We ran LDA on orthorhombic La2WN4 in Fddd and found that its mean atomic volume is 16.3 Å^3/atom. When cubic ordered Sn0.375Ge0.625 in P-43m is calculated with r2SCAN, the mean atomic volume is 27.3 Å^3/atom. When HfPtGa in P63/mmc is calculated with r²SCAN+SOC, the mean atomic volume is 16.8 Å^3/atom. We ran LDA on orthorhombic InGaS2Se in Cmc21 (-1.5% [010] uniaxial strain) and found that its mean atomic volume is 22.2 Å^3/atom. We ran LDA on tetragonal MgGa2SiN4 in I-42m (at 3 GPa) and found that its mean atomic volume is 10.8 Å^3/atom. When HgIn4As4S in R3m is calculated with SevenNet-l3i5+D3(BJ) (machine-learned potential), the mean atomic volume is 28.2 Å^3/atom. When Ta2O5 in C2/m (at 3 GPa) is calculated with PBEsol, the mean atomic volume is 13.2 Å^3/atom. As measured, Ta2O5 (Pmmm) at ambient pressure has a volume of 12.73 Å³/atom (diffraction). We ran r2SCAN on trigonal ZrMo2SiC4 in P3m1 ((10-10) in-plane biaxial strain of -1%) and found that its mean atomic volume is 12.8 Å^3/atom. We ran r2SCAN on rhombohedral SrGeCl in R-3m and found that its mean atomic volume is 28.6 Å^3/atom. When tetragonal ordered Mg0.5Zn0.5Se in P-4m2 (2:2 superlattice) is calculated with r2SCAN, the mean atomic volume is 24.4 Å^3/atom. We ran PBEsol on B4 MgSe ((10-10) in-plane biaxial strain of +1.2%) and found that its mean atomic volume is 26.4 Å^3/atom. When Ti4NbVSi4 in P4/m is calculated with r2SCAN, the mean atomic volume is 14.9 Å^3/atom. We ran PET-OMat-S (machine-learned potential) on hexagonal Ba2LiAuAs2 in P-6m2 ((10-10) in-plane biaxial strain of +1%) and found that its mean atomic volume is 28.4 Å^3/atom. When rhombohedral AlN in R3m (at 2.5 GPa) is calculated with PBEsol, the mean atomic volume is 10.4 Å^3/atom. In the lab, AlN (P63mc) at ambient pressure shows a volume of 10.43 Å³/atom (diffraction). When orthorhombic Ba3SrAsBiO in Imm2 is calculated with r2SCAN, the mean atomic volume is 34.1 Å^3/atom. When irarsite (IrAsS) in P213 is calculated with PET-MAD-S 1.6 (machine-learned potential), the mean atomic volume is 16.4 Å^3/atom.